formula	space group	case	theory	remark	calculated band gap Eg [eV]	experiment
Cl2HfI4Rb2	C2/m, no. 12	-1% [100] uniaxial strain	HSEsol	-	3.26	-
C3GeSnV3	Amm2, no. 38	-	HISS	-	0.00	-
body-centered tetragonal indium	-	uniaxially strained by +1.6% along [110], zero transverse strain	optB86b-vdW	-	0.00	unstrained In (I4/mmm): band gap 0 eV (a metal, no gap)
ClCsHRb	R3m, no. 160	-	AM05	-	3.29	-
rhombohedral lanthanum ferrite	-	-	revTPSS	-	0.00	-
Cr2La2O3S2	I4/mmm, no. 139	-	PBEsol+U	not the ground state; doubtful: so small a gap may close between the k-points	0.02	-
yttrium oxytelluride (Y2O2Te)	I4/mmm, no. 139	+0.8% [100] uniaxial strain	SCAN0	-	2.52	-
SrAl4S7	C2/c	+2% uniaxial strain along [010], other dimensions held	HSE	-	3.77	-
Sc2ZnIn	P4/mmm	-	HSE	-	0.00	-
alpha-cristobalite GeO2	P41212	-	r2SCAN-L	-	3.56	GeO2 (rutile, P42/mnm): band gap 4.68 eV (10 K, optical absorption)
IrMoNbRu	Pmmm, no. 47	constrained to the NbRuIrCo lattice	WC+SOC	-	0.00	-
Al3As2GaPSb	Pm, no. 6	-	HSE	-	0.95	-
Ba2Ga2Sr	P-3m1, no. 164	-	HISS+SOC	-	0.00	-
Bi2O6Se	Ccce, no. 68	-	r2SCAN+D4	-	2.75	-
KSrSb	P4/nmm	-	r2SCAN0	-	2.68	-
BaCdO2	P3121	-	HSE	-	3.01	-
Mn4S3Te	Cm, no. 8	-	PBEsol+SOC	not the ground state	0.00	-
PbAg2SiSTe3	Cm	-	r2SCANh+SOC	-	1.14	-
Al5P4Sb	Cm	on the lattice of Ga5P4Sb	RS-DDH	-	1.30	-
Br4I2K2Te	I4/m, no. 87	-	HSE	-	2.47	-
CaCu2Ge2Sc	P-3m1, no. 164	-	HSE	-	0.00	-
Ta8Co2SiGe	P422	-	LDA	-	0.00	-
InAl3P3Sb	P3m1	-	r²SCAN	-	0.77	-
HfLa2O5	Cmcm, no. 63	-	HSEsol+SOC	-	4.93	-